DFT results

monoclinic RbMoF4 (space group C2) by DFT (r2SCAN) => volume per atom 22 A^3/atom
Mn2VF6 (space group P-31m) by hybrid DFT (HSE06) => volume per atom 13 A^3/atom
monoclinic Y2Bi4Se9 (space group C2/m) by r2SCAN+rVV10 => volume per atom 29 A^3/atom
Pd3Pb2S2 (space group C2/m) by DFT (r2SCAN) => volume per atom 21 A^3/atom
hexagonal CeB3N4 (space group P-62c) by DFT (PBE) => volume per atom 9 A^3/atom
monoclinic KOsCl6 (space group C2/m) by r2SCAN+rVV10 => volume per atom 27 A^3/atom
orthorhombic LuNiO3 (space group Pnma) by r2SCAN+rVV10 => volume per atom 10 A^3/atom; vs experimental value: LuNiO3 (P21/c): volume 10.31 Å³/atom (diffraction)
NiCoAlO4 (space group P2/c) by r2SCAN+U => volume per atom 9 A^3/atom
hexagonal Nb3B4As (space group P-6m2) by DFT (r2SCAN) => volume per atom 11 A^3/atom
hexagonal LiSiB (space group P63mc) by DFT (r2SCAN) => volume per atom 10 A^3/atom
hexagonal Li17Sr2 (space group P6/mmm) by DFT (r2SCAN) => volume per atom 25 A^3/atom
triclinic Ca2Co3Fe2O10 (space group P1) by DFT (r2SCAN) => volume per atom 11 A^3/atom
monoclinic RbNaIrO4 (space group C2/c) by r2SCAN+rVV10 => volume per atom 15 A^3/atom
Sr2Sb2O2S3 (space group P2/c) by DFT (r2SCAN) => volume per atom 22 A^3/atom
orthorhombic LuCo2InO6 (space group Pmn21), without spin polarization by DFT (r2SCAN) => volume per atom 10 A^3/atom
tetragonal YNi4Si2 (space group P42/mnm), without spin polarization by DFT (r2SCAN) => volume per atom 13 A^3/atom